DFT results

MACE-MPA-0 (machine-learned potential) gives SrCuN (space group P42/mmc) a volume per atom of 17.6 Å^3/atom. Experimentally, SrCuN (Pnma) has a volume of 17.92 Å³/atom (diffraction).
hybrid DFT (HSE06) predicts that hexagonal zinc telluride (space group P63mc) (biaxial ε_∥ = +1.2%, (10-10) plane) has a computed VBM–CBM gap of 2.11 eV. Experiment gives ZnTe (P63mc) a band gap of 2.3 eV (nanostructure, micro-photoluminescence of single nanowires at room temperature).
DFT (PBEsol) predicts that CsCaBN2 (space group I-4m2) has an electron effective mass of 0.49 m₀.
DFT (PBEsol) predicts that Ga2AlN3 (space group I-4m2) (under 5 GPa pressure) has a frequency of the lowest Γ-point optical mode (negative values denote imaginary frequencies) of 175.0 cm⁻¹, an orientation-averaged phonon thermal conductivity at 300 K of 133.9 W/(m K), a κ_ph(300 K) perpendicular to the c axis of 151.9 W/(m K) and an average lattice thermal conductivity of the isotopically pure crystal at 300 K of 147.8 W/(m K).
DFT (PBEsol) predicts that In4AlP5 (space group Imm2) (remark: doubtful) has an orientationally averaged electronic relative permittivity ε_r,∞ of 10.52 and a direction-averaged n(0) of 3.243.
PET-OMat-S (machine-learned potential) gives YMn2Sn2 (space group I4/mmm) (remark: not the ground state) a volume per atom of 21.2 Å^3/atom.
DFT (r2SCAN) gives Nb2Ti3Mn (space group R-3m) (remark: without LO-TO splitting) a top zone-centre optical mode of 344 cm⁻¹.
HISS predicts that RbNaPtH2 (space group R3m) has a computed lowest direct bandgap of 2.841 eV.
PET-OMAD-S (machine-learned potential) predicts that Cs2ZnCl2Br2 (space group I4/mmm) (remark: without LO-TO splitting) has a top zone-centre optical mode of 181 cm⁻¹.
SCAN gives TiMoPtNi (space group Pmmm) (lattice parameters set to VMoPtNi values) a near-Fermi-level density of states (DOS, window half-width ≈ 0.2 eV) of 0.600 states/eV per atom, a Fermi-surface average of v_F of 4.434 10⁵ m/s and a largest atomic spin magnetic moment of 0.003 Bohr magnetons.
PBE0 predicts that Cu3PSSe3 (space group Cm) has a volume per atom of 19.9 Å^3/atom.
DFT (PBEsol) predicts that PbCd4S3Se2 (space group C2/m) (remark: doubtful: the gap is so narrow that the bands may be inverted) has an electron effective mass of 0.24 m₀.
DFT (r2SCAN) predicts that CsNa2InCl6 (space group R3) has an electron effective mass of 0.82 m₀.
DFT (PBEsol) predicts that SrRu2SiP (space group I4mm) has a ΔH_f of -0.84 eV/atom.
DFT (PBEsol) predicts that CaSr2As2 (space group P-3m1) has a hole effective mass m_h* harmonically averaged over directions of 0.249 m₀, a shear modulus (VRH average) of 16.75 GPa, an E_Hill of 44.04 GPa, a single-crystal elastic constant C11 of 64.35 GPa and a single-crystal elastic constant C12 of 35.61 GPa.
DFT (PBEsol) gives Gd3Pd2Rh4In3 (space group Imm2) a ΔH_f of -0.70 eV/atom.